Computed values

ordered SnS$_{0.5}$Se$_{0.5}$ in I4$_1$/amd was studied in r2SCAN meta-GGA, where its volume equals 26 Å³/atom.

Within PET-OMat-S (machine-learned potential), Co4Pt2Ni2AlSi3 in Fmm2 is found to have a volume of 13 Å³/atom.

BKO$_2$ in I$\bar{4}$2d was studied in r2SCAN meta-GGA, where its volume equals 10 Å³/atom. Measurements on BKO2 (R-3c) find a volume of 14.37 Å³/atom (diffraction).

Within DFT-LDA, AgCuGa$_2$ in I$\bar{4}$m2 is found to have a volume of 14 Å³/atom.

AlGa$_2$P$_3$ in C222 was studied in r2SCAN meta-GGA, where its volume equals 20 Å³/atom.

Pb$_3$Se$_3$SnTe in R3m was studied in DFT-LDA, where its volume equals 28 Å³/atom.

Within HSEsol, MnO in Cmc21 (remark: doubtful: it relaxed to a cell whose proportions differ from the given one's by over 8%) is found to have a volume of 13 Å³/atom. In the lab, MnO (Fm-3m) shows a volume of 10.96 Å³/atom (diffraction).

Within DFT (PBEsol), AsCuTe in Pmn2$_1$ is found to have a volume of 21 Å³/atom.

Ni$_2$Si$_2$Sr in I4/mmm was studied in BEEF-vdW, where its volume equals 17 Å³/atom.

Within r2SCAN meta-GGA, Al$_2$InN$_3$ in P$\bar{3}$m1 (+1% uniaxial strain along [1-100]) is found to have a volume of 10 Å³/atom.

Within HSEsol, Au2Nb3 in I4/mmm (at 3 GPa) is found to have a volume of 17 Å³/atom. In the lab, Au2Nb3 (I4/mmm) at ambient pressure shows a volume of 17.34 Å³/atom (diffraction).

MoRu2 in P-6m2 was studied in PET-OMAD-S (machine-learned potential), where its volume equals 14 Å³/atom.

Au$_2$LuRh in P4/mmm was studied in r2SCAN meta-GGA, where its volume equals 17 Å³/atom.

Within r2SCAN meta-GGA, O$_2$RbRh in R$\bar{3}$m is found to have a volume of 14 Å³/atom.

Al$_3$Fe$_5$ in Im$\bar{3}$m was studied in r2SCAN+rVV10, where its volume equals 12 Å³/atom.

Within HSE06+D3, H₂AlCl₅ in No. 1 is found to have a volume of 26 Å³/atom.

Within DFT (PBEsol), A15 SnZr$_3$ is found to have a volume of 22 Å³/atom. In experiments on SnZr3 (Pm-3n), the volume is 22.31 Å³/atom (diffraction).

Within DFT (PBEsol), AlMg$_2$NaTe$_4$ in I$\bar{4}$2m is found to have a volume of 34 Å³/atom.

Within HSE06 hybrid DFT, LuO$_3$ in Cmcm (+2% biaxial strain in the (001) plane) is found to have a volume of 12 Å³/atom.

As$_2$In$_5$NP$_2$ in R3m (-0.8% biaxial strain in the (0001) plane) was studied in r2SCAN meta-GGA, where its volume equals 24 Å³/atom.

Within MEAM (force field), Li in Im-3m (+1.2% uniaxial strain along [001]) is found to have a volume of 22 Å³/atom. Experimentally, unstrained Li (Im-3m) has a volume of 21.63 Å³/atom (293 K, diffraction).

Within MS-B86bl, Cd$_2$HgTe$_4$Zn in I$\bar{4}$ is found to have a volume of 34 Å³/atom.

Y3SbBi2 in P-3m1 was studied in MS-PBEl, where its volume equals 31 Å³/atom.

Within DFT (PBEsol), BN$_3$Ti$_4$ in R$\bar{3}$m is found to have a volume of 10 Å³/atom.

Within r2SCAN meta-GGA, TeO3 in R-3c (remark: doubtful: two programs disagree under PBEsol) is found to have a volume of 11 Å³/atom. Experiment gives it a volume of 11.35 Å³/atom (diffraction).

Within HISS, CuGaSTe in I2$_1$2$_1$2$_1$ is found to have a volume of 23 Å³/atom.

Within PET-MAD-S 1.6 (machine-learned potential), SbSeSn in Pmn2$_1$ is found to have a volume of 31 Å³/atom.

wurtzite CdS (at 1.5 GPa) was studied in mBEEF, where its volume equals 25 Å³/atom. As measured, CdS (P63mc) at ambient pressure has a volume of 25.12 Å³/atom (diffraction).

AlNb$_2$V$_3$ in R$\bar{3}$m (-2.4% biaxial strain in the (11-20) plane) was studied in PET-OMAD-S (machine-learned potential), where its volume equals 15 Å³/atom.

Within HISS, AgCuInSc in F$\bar{4}$3m (+2% biaxial strain in the (001) plane) is found to have a volume of 18 Å³/atom.

AlCuMo$_2$Ru$_4$ in R$\bar{3}$m was studied in r2SCAN+SOC, where its volume equals 14 Å³/atom.

NaCl-type BrTl was studied in CHGNet 0.3.0 (machine-learned potential), where its volume equals 39 Å³/atom. As measured, BrTl (Pm-3m) has a volume of 31.52 Å³/atom (diffraction).